B3LYP predicts that BaAgPS4 in I-4 has a computed smallest direct gap of 3.906 eV and a median of the optical transition energies of 7.744 eV.

r2SCAN gives LaInZnTeSe2 in Pm a computed smallest direct gap of 1.242 eV.

GW (G0W0 from r²SCAN) predicts that BaCu2Se2 in Pnma (+1.5% biaxial strain in the (001) plane) has a computed smallest direct gap of 1.167 eV and a median of the optical transition energies of 4.510 eV. Measurements on unstrained BaCu2Se2 (Pnma) find a band gap of 1.63 eV (diffuse reflectance).

GW (G0W0 from HSE06) predicts that ScNbO4 in P-4m2 has a computed smallest direct gap of 3.728 eV. Measurements on ScNbO4 (monoclinic wolframite-type, P2/c) find a band gap of 4.8 eV (powder, UV-vis diffuse reflectance).